DFT results

Task: estimate the DFT-PBE result for monoclinic CuNiInSb (P2_1) (periodic 2/2 multilayer).
Answer: average bond length from Ni to its 9 closest atoms 2.683 Å

Q: What does AM05 give for Hf2Zr2H7O (Pm) (2 + 2 superlattice) (remark: doubtful: it includes the strain energy of another functional's geometry)?
A: The formation energy is -0.9 eV per atom.

Q: What does HSE06+D3(BJ) give for a sheet of BiSbSe3 (two layers, turned 180°, Se over Sb) (remark: doubtful)?
A: The electron affinity χ is 4.8 eV.

Q: What does DFT-PBE give for orthorhombic ordered In0.5Al0.5Sb0.25As0.5P0.25 (Pmm2) (periodic 1/1 multilayer)?
A: The effective mass of electrons is 0.05 m_e.

Task: estimate the DFT-PBE result for rhombohedral ordered Ta1.5Nb1.5Sb (R-3) (periodic 2/2 multilayer).
Answer: cell volume per atom 19 Å3/atom

Q: What does DFT-r2SCAN give for monoclinic Ta2HfNbV2C4 (Pc) (periodic 2/2 multilayer)?
A: The density of states within about 0.4 eV of the Fermi energy is 0.290 states/eV per atom.

Q: What does PBE+D3(BJ) give for a sheet of PtS2 (platinum disulfide) (bilayer, parallel stacking, S over S)?
A: The electron affinity χ is 4.6 eV.

Task: estimate the DFT-PBEsol result for tetragonal Li2InSb (P4/mmm).
Answer: cell volume per atom 20 Å3/atom

Task: estimate the DFT-PBE result for monoclinic ordered CoNiSi1.5Ge0.5 (Pm).
Answer: density of states within about 0.4 eV of the Fermi energy 0.383 states/eV per atom

Task: estimate the PET-MAD-S 1.6 (machine-learned potential) result for monoclinic ordered Ga0.5Al0.5Sb0.5As0.5 (Cm) (periodic 4/4 multilayer).
Answer: cell volume per atom 26 Å3/atom

Task: estimate the SevenNet-l3i5 (machine-learned potential) result for TiSe2 (I-42d).
Answer: cell volume per atom 34 Å3/atom
Measurements on TiSe2 (P-3m1) find a volume of 21.80 Å³/atom (diffraction).

Task: estimate the DFT-PBEsol result for tetragonal HfTiPdZn (P4mm) (periodic 1/1 multilayer).
Answer: cell volume per atom 16 Å3/atom

Task: estimate the MACE-MPA-0+D3(BJ) (machine-learned potential) result for a sheet of PtO2 (two layers, turned 180°, O over a deeper O).
Answer: bilayer E_bind per unit area 0.608 J/m^2

Q: What does LAK give for trigonal ordered CsMg0.5Cd0.5Br3 (P-3m1) (periodic 1/1 multilayer) (remark: doubtful)?
A: The direction-averaged hole mass mh (harmonic mean) is 1.406 m_e.

Q: What does PET-OMat-S (machine-learned potential) give for monoclinic NbMoNi6 (P2_1/m) (periodic 2/2 multilayer)?
A: The formation energy is -0.2 eV per atom.

Task: estimate the PET-OMat-S (machine-learned potential) result for monoclinic BAlSbAs (Pc) (periodic 2/2 multilayer).
Answer: bulk modulus K 68 GPa

Task: estimate the DFT-PBE result for C11b tungsten disilicide.
Answer: bulk modulus K 218 GPa
As measured, it has a bulk modulus of 222 GPa.

Task: estimate the PBE+D3(BJ) result for a sheet of InBiPBr (two layers, turned 180°, Bi over In).
Answer: calculated electronic band gap 0.0 eV

Q: What does DFT (LDA) give for a sheet of Cr2S2Se (two layers, parallel, S over Cr)?
A: The work function is 5.2 eV.

Task: estimate the PBE+D3(BJ) result for a sheet of MnBi2Te4.
Answer: electron affinity χ 4.1 eV

Q: What does DFT-PBEsol give for tetragonal Cs2CdPbBr6 (P4/mmm) (periodic 1/1 multilayer)?
A: The direction-averaged hole mass mh (harmonic mean) is 0.195 m_e, the Hill shear modulus is 9.89 GPa, the Young's modulus (Voigt–Reuss–Hill average) is 26.08 GPa, the VRH Poisson's ratio is 0.319, the longitudinal wave velocity of the polycrystalline aggregate is 2.788 km s⁻¹ and the transverse elastic wave velocity in the polycrystal is 1.438 km s⁻¹.

Task: estimate the DFT-PBE result for rhombohedral ordered Hg0.5Zn0.5Se0.5S0.5 (R3m) (periodic 1/1 multilayer).
Answer: cell volume per atom 25 Å3/atom

Q: What does DFT-PBE give for tetragonal VW (P4/mmm) (periodic 3/3 multilayer)?
A: The c-axis resistivity scaling figure of merit (ρ0λ) is 8.706 10⁻¹⁶ Ω m².

Task: estimate the PET-MAD-S 1.6 (machine-learned potential) result for Cd3ZnS2TeSe (Pm) (1 + 1 superlattice).
Answer: cell volume per atom 27 Å3/atom